With r2SCAN, we obtain for FeNi2Ga in #123 a D(E) averaged from about 0.2 eV below to about 0.2 eV above EF of 0.491 states/eV per atom, a Fermi-surface average of vF of 4.032 10⁵ m/s, a spin polarisation in the vicinity of the Fermi level of -27.56 % and a highest spin moment of any atom of 2.983 Bohr magnetons. With AM05, we obtain for FeTi2Si2 in #12 (-2% equibiaxial strain in (001)) a D(E) averaged from about 0.2 eV below to about 0.2 eV above EF of 0.533 states/eV per atom. Calculations on RuPtRhAl in #216 (lattice parameters set to RuPtNiAl values) with HSEsol (remark: doubtful: the average over energy may be far from the value at the Fermi level itself, and can even change the other way) yield a D(E) averaged from about 0.2 eV below to about 0.2 eV above EF of 1.040 states/eV per atom. With LAK, we obtain for Sr2CoCuP2 in #187 a D(E) averaged from about 0.2 eV below to about 0.2 eV above EF of 0.653 states/eV per atom. With r2SCAN, we obtain for Sc3Co2Al4 in P-6 (no spin) a D(E) averaged from about 0.2 eV below to about 0.2 eV above EF of 0.623 states/eV per atom and an E − E(FM start) of 89.02 meV per Co atom. With mBEEF, we obtain for ScBi in P213 a D(E) averaged from about 0.2 eV below to about 0.2 eV above EF of 0.664 states/eV per atom. Calculations on Na3GaTe4 in I-42m with r2SCAN yield a D(E) averaged from about 0.2 eV below to about 0.2 eV above EF of 1.082 states/eV per atom. Calculations on Ba2PtO2F2 in I4/mmm with LDA yield a D(E) averaged from about 0.2 eV below to about 0.2 eV above EF of 0.474 states/eV per atom. With r2SCAN, we obtain for Hg2CdTe3 in P-3m1 a D(E) averaged from about 0.2 eV below to about 0.2 eV above EF of 0.527 states/eV per atom. Calculations on Au5Zn4Pb in #123 with PBEsol yield a D(E) averaged from about 0.2 eV below to about 0.2 eV above EF of 0.271 states/eV per atom. Calculations on Mg3Sn5 in #47 (lattice parameters set to In3Sn5 values) with PBEsol (remark: doubtful) yield a D(E) averaged from about 0.2 eV below to about 0.2 eV above EF of 0.436 states/eV per atom. Calculations on La2Ni4CuSi3 in #115 with r2SCAN yield a D(E) averaged from about 0.2 eV below to about 0.2 eV above EF of 0.650 states/eV per atom. Calculations on CoCu2Al2 in Imm2 with r2SCAN yield a D(E) averaged from about 0.2 eV below to about 0.2 eV above EF of 0.409 states/eV per atom. When unstrained CoPt3 (Pm-3m) is measured, the ordered moment is 1.64 μB (for Co, polarized neutron diffraction). Calculations on CoPt3 in #221 (+0.5% strain applied along the [001] axis) with r2SCAN yield a D(E) averaged from about 0.2 eV below to about 0.2 eV above EF of 0.801 states/eV per atom, a Fermi-surface average of vF of 4.217 10⁵ m/s, a spin polarisation in the vicinity of the Fermi level of -16.95 % and a highest spin moment of any atom of 2.207 Bohr magnetons. Calculations on CrPtGa in #156 with rMGGAC yield a D(E) averaged from about 0.2 eV below to about 0.2 eV above EF of 0.363 states/eV per atom, a spin polarisation in the vicinity of the Fermi level of 38.13 % and a highest spin moment of any atom of 3.806 Bohr magnetons. Calculations on Pt2In in #225 (pressurized to 15 GPa) with WC yield a D(E) averaged from about 0.2 eV below to about 0.2 eV above EF of 0.295 states/eV per atom and a Fermi-surface average of vF of 9.457 10⁵ m/s.